Computed values

Within PBE, KYS2 [R-3m] is found to have a volume per atom of 26.2 A^3/atom. When it is measured, the volume is 25.54 Å³/atom (293 K, diffraction).
Within SevenNet-l3i5+D3(BJ) (machine-learned potential), SnSSe [Cm] is found to have a volume per atom of 24.5 A^3/atom.
AlH3 [R-3c] (-1.5% biaxial strain in the (10-10) plane) was studied in PBE, where its volume per atom equals 8.3 A^3/atom. Measurements on unstrained AlH3 (Pnnm) find a volume of 9.52 Å³/atom (293 K, diffraction).
GeSn₃S₇Te [R3m] was studied in PBE, where its volume per atom equals 24.8 A^3/atom.